In2AlAs2Sb (space group P3m1); SevenNet-0 (machine-learned potential); lowest optical phonon at the zone centre (negative if imaginary) 34.86 cm⁻¹
Y2TaSbO8 (space group Cm); MACE-MPA-0 (machine-learned potential); lowest optical phonon at the zone centre (negative if imaginary) 84.10 cm⁻¹
YSc2N3 (space group P-3m1), -2% uniaxial strain along [0001]; r2SCAN; lowest optical phonon at the zone centre (negative if imaginary) 155.9 cm⁻¹
zirconium oxide (space group P4_2/mnm), on the lattice of TiO2; PBE; lowest optical phonon at the zone centre (negative if imaginary) -215.0 cm⁻¹; mean electronic relative permittivity 5.086; long-wavelength refractive index (mean over directions) 2.255; birefringence (extraordinary less ordinary index) 0.066 [lab value: unstrained ZrO2 (baddeleyite, P21/c): size of the birefringence = 0.07 (single crystal, at 589 nm); unstrained ZrO2 (phase not stated): electronic permittivity = 4.8 (refractive index squared), refractive index = 2.19]
CeCo2Ga2 (space group I4/mmm); PET-OMat-S (machine-learned potential); lowest optical phonon at the zone centre (negative if imaginary) 73.38 cm⁻¹
VNbC2 (space group P-6m2), -3% biaxial strain in the (0001) plane, other dimensions held; PBEsol; lowest optical phonon at the zone centre (negative if imaginary) 231.0 cm⁻¹
Rb2Cu2Cl3Br3 (space group Cm); PET-OMat-S (machine-learned potential); lowest optical phonon at the zone centre (negative if imaginary) -66.43 cm⁻¹
trigonal tellurium (space group P3_121), -0.8% biaxial strain in the (0001) plane; PET-OMat-S+D3(BJ) (machine-learned potential); lowest optical phonon at the zone centre (negative if imaginary) 80.43 cm⁻¹
In2Ga3BN6 (space group P3m1); PET-OMAD-S (machine-learned potential); lowest optical phonon at the zone centre (negative if imaginary) -73.85 cm⁻¹
ZrWN2 (space group Pmm2); PET-OMat-S (machine-learned potential); lowest optical phonon at the zone centre (negative if imaginary) 187.8 cm⁻¹
GeHfO4 (space group P-421m); MACE-MPA-0 (machine-learned potential); lowest optical phonon at the zone centre (negative if imaginary) 104.6 cm⁻¹
ordered Ge0.5Si0.5O2 (space group C222_1), +1% biaxial strain in the (010) plane; MACE-MPA-0 (machine-learned potential); lowest optical phonon at the zone centre (negative if imaginary) 42.69 cm⁻¹
ordered Zr0.75Ti0.25N (space group P4/mmm), +1.5% biaxial strain in the (001) plane, other dimensions held; PET-MAD-S 1.6 (machine-learned potential); lowest optical phonon at the zone centre (negative if imaginary) 119.8 cm⁻¹
alpha2-Ti3Ga, +0.75% biaxial strain in the (0001) plane; PBEsol; lowest optical phonon at the zone centre (negative if imaginary) 133.0 cm⁻¹
InZnAs (space group F-43m); PBE+D3(BJ); lowest optical phonon at the zone centre (negative if imaginary) 107.2 cm⁻¹
AgCu2Sn (space group Pm); PET-OMAD-S (machine-learned potential); lowest optical phonon at the zone centre (negative if imaginary) 64.96 cm⁻¹
Ca4AsBiO (space group I4mm); MACE-MPA-0 (machine-learned potential); lowest optical phonon at the zone centre (negative if imaginary) 67.06 cm⁻¹
MnP-type iridium monosilicide (space group Pnma), +2.25% shear strain between [100] and [010]; PBE; lowest optical phonon at the zone centre (negative if imaginary) 80.60 cm⁻¹
mercury(II) telluride (space group P3_221), +2% biaxial strain in the (0001) plane; PBE+D3(BJ)-ATM+SOC; lowest optical phonon at the zone centre (negative if imaginary) 23.02 cm⁻¹
GeSi2 (space group Imm2); Tersoff (force field); lowest optical phonon at the zone centre (negative if imaginary) 153.1 cm⁻¹
WCoSi4 (space group P4/mmm); SevenNet-l3i5 (machine-learned potential); lowest optical phonon at the zone centre (negative if imaginary) 153.1 cm⁻¹
wurtzite beryllium monoxide; Tersoff (force field); lowest optical phonon at the zone centre (negative if imaginary) 396.2 cm⁻¹
ordered Cd0.5Hg0.5Se (space group P-4m2); r2SCAN; lowest optical phonon at the zone centre (negative if imaginary) 20.57 cm⁻¹
ordered Na0.5Li0.5BiO3 (space group Cmmm); MACE-MPA-0 (machine-learned potential); lowest optical phonon at the zone centre (negative if imaginary) -198.1 cm⁻¹
cubic BaTiO3 (space group Pm-3m), +2% biaxial strain in the (001) plane, other dimensions held; PET-OMat-S (machine-learned potential); lowest optical phonon at the zone centre (negative if imaginary) -326.5 cm⁻¹
disilicon dinitride oxide (space group Cmc2_1); PET-OMat-S (machine-learned potential); lowest optical phonon at the zone centre (negative if imaginary) 175.4 cm⁻¹
AgCuZrS3 (space group Cmcm); PET-OMat-S (machine-learned potential); lowest optical phonon at the zone centre (negative if imaginary) 11.42 cm⁻¹
Ba2OsH6 (space group Fm-3m); PBEsol; lowest optical phonon at the zone centre (negative if imaginary) 100.2 cm⁻¹; mean electronic relative permittivity 4.610
SnCd3Se2Te2 (space group C2/m); PET-OMAD-S (machine-learned potential); lowest optical phonon at the zone centre (negative if imaginary) 38.21 cm⁻¹
Pb3Zr2O7 (space group I4/mmm); SevenNet-l3i5 (machine-learned potential); lowest optical phonon at the zone centre (negative if imaginary) -115.8 cm⁻¹
ordered Mg0.25Cd0.5Hg0.25S (space group Amm2); PET-MAD-S 1.6 (machine-learned potential); lowest optical phonon at the zone centre (negative if imaginary) 25.33 cm⁻¹
high-temperature clinoenstatite (magnesium metasilicate); PBE; lowest optical phonon at the zone centre (negative if imaginary) 116.8 cm⁻¹; mean electronic relative permittivity 2.781; long-wavelength refractive index (mean over directions) 1.668 [lab value: MgSiO3 (Pbca): electronic permittivity = 2.69 (along b, 60 K, polarised infrared reflectance); MgSiO3 (enstatite): refractive index = 1.65 (approximate average index)]